Calculations on AgLa2PO2 (C2/m) with r²SCAN yield a bulk modulus of 65 GPa. Calculations on half-Heusler ZnLiSb with r²SCAN yield a density of 5.28 g/cm³, an energy above competing phases of -48 meV/atom and a cohesive energy of 2.32 eV/atom. Experiment gives ZnLiSb (GaGeLi type, P63mc) a density of 5.222 g/cm³. With r2SCAN+rVV10, we obtain for Na3LiC4O8 (P-1) a shear modulus of 22 GPa and a Young's modulus of 58 GPa. Calculations on the (001) face of Zr3Sb (I-4) with r²SCAN yield a surface energy of 1.50 J/m2. With r²SCAN, we obtain for ZrKAsSe (R3m) a magnetic moment of 0.00 μB/atom. With r²SCAN, we obtain for GaCdCu2O4 (I-42m) a density of 6.86 g/cm³, an energy above competing phases of 111 meV/atom, a cohesive energy of 4.01 eV/atom and a states at Fermi level of 0.17 per eV per atom. With r²SCAN, we obtain for Co2Ta4N (Fd-3m) a bulk modulus of 260 GPa. With r2SCANh, we obtain for TaCoSi (F-43m) a volume of 14.4 Å³/atom. Calculations on the (101) face of anatase TiO2 (on: cation) with r²SCAN yield an adsorption energy of H2O on a metal or metalloid ion of -0.85 eV, an adsorption energy of NH3 on a metal or metalloid ion of -1.07 eV and an adsorption energy of H2O on a metal or metalloid ion less that of NH3 of 0.22 eV. With r2SCAN+rVV10, we obtain for H in an interstitial position in InZnSbTe (Pmn21) a binding energy of one added H atom of -1.58 eV, a volume that one added H atom takes up of 3.3 Å³ and a change of the cell's net moment with one H atom added of 0.97 μB. With r2SCAN+rVV10, we obtain for Cd3(SH)S2Cl (Pm) a magnetic moment of 0.00 μB/atom. Calculations on the (130) face of Ir2Ni4Sr3As6 (Immm) (spin polarization neglected) with r²SCAN yield a work function of 3.82 eV. Calculations on CsGaSe3 (R-3) with r2SCAN+rVV10 yield a volume of 33.2 Å³/atom. When CsGaSe3 (P21/c) is measured, the volume is 32.34 Å³/atom (diffraction). With HSE, we obtain for kusachiite (CuBi2O4) a calculated band gap of 3.15 eV. In the lab, it shows a band gap of 1.8 eV (p-type). Calculations on the (11-21) face of Co3HfB2 (P6/mmm) (spin polarization neglected) with r²SCAN yield a surface energy of 2.93 J/m2. Calculations on CoScGe (I4/mmm) with r²SCAN (remark: another defect is cheaper) yield an energy of the cheapest swap of two unlike atoms of 2.64 eV. With HSE, we obtain for MgK6I8 (Fm-3m) a calculated least direct gap of 4.60 eV and a calculated band gap with spin-orbit coupling of 4.26 eV. With HSE, we obtain for Y3SbO7 (Cmcm) a calculated band gap of 4.86 eV. With r²SCAN, we obtain for Nb3CaO6 (Immm) a bulk modulus of 184 GPa. Calculations on Co2Mg3O6 (C2/m) with r2SCAN+U yield a magnetic moment of 0.00 μB/atom. Calculations on BiRb3O3 (P213) with HSE yield a calculated band gap of 4.25 eV. With the study of adsorption in HSE06+D4 (starting from r2SCAN+rVV10's structures), we obtain for the (010) face of Sb4Se3S3 (Pmc21) an adsorption energy of CO by HSE06+D4 of -0.14 eV. With r²SCAN, we obtain for Ir3LaB (Cm) a shear modulus of 92 GPa and a Young's modulus of 241 GPa. With r²SCAN, we obtain for the (041) face of Ga2IrZr (Cmcm) a work function of 4.21 eV. Calculations on the (01-11) surface of Hf5As4 (P-3m1) with r²SCAN yield a surface energy of 1.21 J/m2. Calculations on HgO (Pnma) with HSE yield a formation energy of -0.28 eV/atom. As measured, it has a formation enthalpy of -21.7 kcal/mol (montroydite, red form). Calculations on RbB5C (P4/m) with G0W0@r2SCAN yield a calculated band gap by G0W0 of 2.23 eV. Calculations on AlLiSi2As4 (I-4) with HSE yield a calculated least direct gap of 1.76 eV and a calculated band gap with spin-orbit coupling of 1.69 eV. With r²SCAN, we obtain for Hf9C2N8 (P-1) a formation energy of -1.76 eV/atom. With r²SCAN, we obtain for Fe3Al2N3 (P-3m1) a largest atomic moment of 2.89 μB, a magnetisation of 0.00 T, a size of the spin polarisation at Fermi level of 0.00 % and a lead of parallel spins over the best other order of -9 meV per magnetic atom. With RPBE, we obtain for the (201) surface of Ti2W2C3 (Cmmm) an adsorption energy of N by RPBE of -1.84 eV. With r²SCAN, we obtain for HfSc6Se8 (Fm-3m) a density of 5.62 g/cm³, an energy above competing phases of 52 meV/atom, a cohesive energy of 5.18 eV/atom and a states at Fermi level of 0.56 per eV per atom.